DFT results

cubic perovskite BaSiO3 (Pm-3m) by MACE-MPA-0 (machine-learned potential) -> volume 11.4 Å³/atom
rocksalt gallium telluride, -1% strain applied along the [111] axis by PET-OMat-S (machine-learned potential) -> volume 25.8 Å³/atom; vs measured: unstrained GaTe (C2/m): volume = 29.94 Å³/atom (diffraction)